tetragonal MoNiGe2 (P4mm) by r²SCAN → calculated band gap 0.00 eV
LuSF (P4/nmm) by GAM → lowest optical phonon at the zone centre (negative if imaginary) 69.54 cm⁻¹, mean electronic relative permittivity 5.258, long-wavelength refractive index (mean over directions) 2.293
hexagonal SnCN2 (P63/mmc) by GGA-PBEsol → density of states within about 0.2 eV of the Fermi level 0.058 states/eV per atom
monoclinic Pb2WO5 (C2/c) by GGA-PBEsol (remark: doubtful) → hole mass (harmonic mean over directions) 0.733 m_e
rhombohedral Sr2CuO2Br (R-3m) by HSE → calculated band gap 4.01 eV
orthorhombic Fe2GaB2 (Cmmm) by HSE → energy of formation 0.01 eV per atom
VGe2 (P6222), on the lattice of TiGe2 by r²SCAN → lowest optical phonon at the zone centre (negative if imaginary) 110.4 cm⁻¹
Na (Im-3m), -1.5% biaxial strain in the (111) plane by r²SCAN → density of states within about 0.2 eV of the Fermi level 0.439 states/eV per atom, mean Fermi velocity 11.23 10⁵ m/s, Drude plasma energy (mean over directions) 6.157 eV, Drude plasma energy (in the basal plane) 6.162 eV, Drude plasma energy (along c) 6.148 eV, resistivity times mean free path, ρλ (mean over directions) 14.14 10⁻¹⁶ Ω m² [observed: unstrained Na (Im-3m): plasma energy = 5.91 eV (from optical plasma edge, core polarisation neglected); unstrained Na (bcc, Im-3m): plasma energy = 5.71 eV (optical)]
cubic AuCaBi by PBEsol+SOC → lowest optical phonon at the zone centre (negative if imaginary) 93.73 cm⁻¹
ZnScSe2 (R-3m) by GGA-PBEsol → volume 19.7 Å³ per atom
3R-CuInO2, -1.5% uniaxial strain along [11-20] by HISS → lowest optical phonon at the zone centre (negative if imaginary) 128.3 cm⁻¹
TiSTe (P-6m2), at 4.5 GPa by rVV10 → density of states within about 0.2 eV of the Fermi level 0.837 states/eV per atom, spin polarisation near the Fermi level 24.42 %, largest spin moment on one atom 0.188 μB
chalcostibite CuSbS2 (Pnma) by PET-OMat-S+D3(BJ) (machine-learned potential) (remark: without LO-TO splitting) → top optical phonon 353 cm⁻¹ [observed: CuSbS2 (orthorhombic chalcostibite, Pnma): highest zone-centre phonon = 332 cm⁻¹ (film, Raman spectroscopy)]
CrB-type NbB (Cmcm), -0.8% biaxial strain in the (001) plane by SevenNet-0 (machine-learned potential) → volume 11.5 Å³ per atom [observed: unstrained NbB (Cmcm): volume = 11.39 Å³/atom (diffraction)]
Ba2ZrTiO6 (Fm-3m) by LDA (remark: doubtful: it includes the strain energy of another functional's geometry) → energy of mixing from BaTiO3 and BaZrO3 in the R3m structure -5.664 meV/atom
orthorhombic ordered Mg0.5Zn0.5O (Pmn21), -0.8% biaxial strain in the (001) plane by HSE06+BSE → refractive index at 589 nm with excitons 1.911
orthorhombic Pt5Al (Cmmm) by WC → calculated band gap 0.00 eV
tetragonal ordered In0.8Al0.2P (I-4m2) by r²SCAN → hole mass (harmonic mean over directions) 0.222 m_e, shear modulus (Hill average) 37.45 GPa, Young's modulus (Hill average) 95.80 GPa, elastic constant C11 130.8 GPa, elastic constant C12 30.66 GPa
Sc2SSe2 (Immm), +3% biaxial strain in the (001) plane by GGA-PBEsol → energy relative to the unstrained cell 18.21 meV/atom, mean in-plane stress, positive in tension 4.296 GPa
rhombohedral WS2, +2.25% shear strain between [11-20] and [0001] by r²SCAN+D3(BJ) → lowest optical phonon at the zone centre (negative if imaginary) 299.2 cm⁻¹
monoclinic Li3PSe3S (Cm) by PET-MAD-S 1.6 (machine-learned potential) (remark: without LO-TO splitting) → top optical phonon 507 cm⁻¹
La6Al3Ga2Ge (C2) by GGA-PBEsol → volume 27.1 Å³ per atom
hexagonal ScCo3B2 (P6/mmm) by r²SCAN (remark: without LO-TO splitting) → top optical phonon 675 cm⁻¹
monoclinic Zr2Ta2CN (P2/m) by r²SCAN+D3(BJ) → energy of formation -1.00 eV per atom
orthorhombic ordered Mg0.5Cd0.25Hg0.25S0.25Se0.75 (Amm2) by HSE → highest zone-centre vibration of the computed cell 321.4 cm⁻¹, energy of mixing from Cd3HgSSe3 and Mg3HgSSe3 in the Amm2 structure -1.899 meV/atom
PdPt3S4 (Fmmm) by mBJ → mean electron mass 0.95 electron masses
SrMn2Sb2 (P-3m1), -1% biaxial strain in the (0001) plane by HISS (remark: not the ground state; doubtful: it relaxed to a cell whose proportions differ from the given one's by over 8%) → largest spin moment on one atom 4.733 μB, energy relative to the unstrained cell 1.853 meV/atom, mean in-plane stress, positive in tension -1.028 GPa
LaCoH6 (R-3m) by LDA → volume 7.8 Å³ per atom
SnGe (R-3m), +2% biaxial strain in the (0001) plane by GFN1-xTB (tight binding) → energy relative to the unstrained cell 5.447 meV/atom, mean in-plane stress, positive in tension 1.478 GPa
trigonal HgZn5S3Se3 (P3m1) by Stillinger-Weber (force field) → bulk modulus 76 GPa
tetragonal LaPt2Cu2 (P4/mmm) by r²SCAN → lowest optical phonon at the zone centre (negative if imaginary) 43.72 cm⁻¹
cubic BaCaAuP (F-43m) by GGA-PBEsol → mean electron mass 0.13 electron masses